First-principles data

* Ca2CuAl7 (space group P4mm): hybrid DFT (HSE06) DOS within ~0.2 eV of EF 0.200 states/eV per atom
* 4H-gold (space group P63/mmc), relaxed from P63/mmc: GAM DOS within ~0.2 eV of EF 0.289 states/eV per atom, ħω_p (directional average) 8.607 eV, bare in-plane plasma frequency ωp,ab 8.631 eV, Drude plasma frequency for light polarized along c 8.559 eV, product of resistivity and electron mean free path, averaged over directions 9.077 10⁻¹⁶ Ω m², basal-plane ρλ 8.923 10⁻¹⁶ Ω m² [observed: Au (Fm-3m): plasma energy = 8.45 eV (Drude fit to optical data), plasma energy = 9.1 eV (Drude model parameter), plasma energy = 9.06 eV (Drude fit to measured dielectric function)]
* RhCu2In (space group P4/mmm): DFT (PBEsol) DOS within ~0.2 eV of EF 0.249 states/eV per atom, average band velocity magnitude at EF 6.498 10⁵ m/s, polycrystalline shear modulus in the Voigt-Reuss-Hill approximation 70.50 GPa, aggregate Young's modulus Y (VRH) 185.2 GPa, stiffness matrix element C11 235.1 GPa, stiffness matrix element C12 152.9 GPa
* Sc2IrCo (space group Fm-3m): LAK DOS within ~0.2 eV of EF 0.290 states/eV per atom, average band velocity magnitude at EF 4.314 10⁵ m/s, spin polarisation in the vicinity of the Fermi level -3.76 %, highest spin moment of any atom 1.534 μ_B
* RuNiSi2 (space group Cm): MVS DOS within ~0.2 eV of EF 0.295 states/eV per atom, average band velocity magnitude at EF 3.290 10⁵ m/s
* Co2SnSi2 (space group P-3m1), in the Co2AlSi2 lattice: DFT (PBEsol) DOS within ~0.2 eV of EF 0.345 states/eV per atom
* BaCo2Ge2 (space group I4/mmm): HSEsol DOS within ~0.2 eV of EF 0.193 states/eV per atom
* MgAuZn2Se4 (space group I-42m), (001) in-plane biaxial strain of +1.2%: BLYP DOS within ~0.2 eV of EF 0.776 states/eV per atom, energy difference ΔE with respect to the unstrained lattice 1.333 meV/atom, half-trace of the in-plane stress tensor (compression negative) 0.452 GPa
* ZrZnIn (space group P63/mmc): MS0 DOS within ~0.2 eV of EF 0.819 states/eV per atom
* Hf3CN2 (space group I4/mmm): hybrid DFT (HSE06) DOS within ~0.2 eV of EF 0.192 states/eV per atom
* MgHfZrPd (space group P4mm): DFT (LDA) DOS within ~0.2 eV of EF 0.546 states/eV per atom, average band velocity magnitude at EF 4.728 10⁵ m/s
* YCu4Zn2 (space group I4/mmm), +2.25% biaxial strain in (001), no Poisson relaxation: BLYP DOS within ~0.2 eV of EF 0.463 states/eV per atom
* PbGe4C (space group I-4m2), P = 3 GPa: SCAN DOS within ~0.2 eV of EF 0.254 states/eV per atom
* Ta4W (space group I4/m): DFT (LDA) DOS within ~0.2 eV of EF 1.084 states/eV per atom
* CaCo2SiSb (space group I4mm), (001) in-plane biaxial strain of -2.4%: DFT (r2SCAN) DOS within ~0.2 eV of EF 0.399 states/eV per atom, energy difference ΔE with respect to the unstrained lattice 10.76 meV/atom, half-trace of the in-plane stress tensor (compression negative) -4.483 GPa
* Mg2NiN2 (space group C2/m), (001) in-plane biaxial strain of +3%: DFT (r2SCAN) DOS within ~0.2 eV of EF 0.118 states/eV per atom, energy difference ΔE with respect to the unstrained lattice 16.02 meV/atom, half-trace of the in-plane stress tensor (compression negative) 6.801 GPa
* HfNi3 (space group Pm-3m): DFT (LDA) (remark: doubtful: the average over energy may be far from the value at the Fermi level itself, and can even change the other way) DOS within ~0.2 eV of EF 0.701 states/eV per atom
* dimanganese nitride (Mn2N) (space group P63/mmc), (0001) in-plane biaxial strain of +3.6%: OFR2 DOS within ~0.2 eV of EF 0.792 states/eV per atom, energy difference ΔE with respect to the unstrained lattice 39.04 meV/atom, half-trace of the in-plane stress tensor (compression negative) 20.30 GPa
* CuGe4S2Se3 (space group R3m): DFT (r2SCAN) (remark: doubtful: it relaxed to a cell whose proportions differ from the given one's by over 8%) DOS within ~0.2 eV of EF 0.227 states/eV per atom
* TiIrRuGe (space group I-4m2): DFT (PBEsol) DOS within ~0.2 eV of EF 0.310 states/eV per atom, average band velocity magnitude at EF 5.881 10⁵ m/s
* YAgAs (space group P-6m2), in the YPdAs lattice: WC DOS within ~0.2 eV of EF 0.532 states/eV per atom, average band velocity magnitude at EF 4.587 10⁵ m/s
* Al2HfN (space group Immm): DFT (r2SCAN) DOS within ~0.2 eV of EF 0.223 states/eV per atom, average band velocity magnitude at EF 6.688 10⁵ m/s
* Ba3InO (space group Pm-3m), (001) in-plane biaxial strain of +2%: DFT (r2SCAN) DOS within ~0.2 eV of EF 0.922 states/eV per atom, ħω_p (directional average) 2.994 eV, bare in-plane plasma frequency ωp,ab 2.958 eV, Drude plasma frequency for light polarized along c 3.065 eV, product of resistivity and electron mean free path, averaged over directions 18.98 10⁻¹⁶ Ω m², basal-plane ρλ 19.69 10⁻¹⁶ Ω m²
* PbGe2 (space group Imm2), in the SnGe2 lattice: hybrid DFT (HSE06) DOS within ~0.2 eV of EF 0.042 states/eV per atom
* TiRh2Cu (space group P4/mmm): hybrid DFT (HSE06) DOS within ~0.2 eV of EF 0.575 states/eV per atom, average band velocity magnitude at EF 4.106 10⁵ m/s, polycrystalline shear modulus in the Voigt-Reuss-Hill approximation 93.26 GPa, aggregate Young's modulus Y (VRH) 245.0 GPa, stiffness matrix element C11 316.9 GPa, stiffness matrix element C12 147.4 GPa
* HfZrPtSe6 (space group P3m1): rVV10 DOS within ~0.2 eV of EF 0.098 states/eV per atom
* TaPd6Sb (space group P4/mmm): hybrid DFT (HSE06) DOS within ~0.2 eV of EF 0.325 states/eV per atom
* Zn4RhNi (space group I4/mmm): optB86b-vdW DOS within ~0.2 eV of EF 0.383 states/eV per atom
* gamma titanium monoaluminide, uniaxial strain ∥ [001]: -3%: optB88-vdW DOS within ~0.2 eV of EF 0.912 states/eV per atom, average band velocity magnitude at EF 3.633 10⁵ m/s, energy difference ΔE with respect to the unstrained lattice 4.450 meV/atom, σ (uniaxial, tension positive) -2.687 GPa
* LaNiP (space group I41md), in the LaNiAs lattice: DFT (PBEsol) DOS within ~0.2 eV of EF 0.531 states/eV per atom
* PtGaGe (space group F-43m): DFT (r2SCAN) DOS within ~0.2 eV of EF 0.317 states/eV per atom, average band velocity magnitude at EF 9.681 10⁵ m/s, polycrystalline shear modulus in the Voigt-Reuss-Hill approximation 22.39 GPa, aggregate Young's modulus Y (VRH) 63.60 GPa, stiffness matrix element C11 157.6 GPa, stiffness matrix element C12 119.8 GPa
* ZrNbCGa (space group P-3m1): hybrid DFT (HSE06) DOS within ~0.2 eV of EF 0.231 states/eV per atom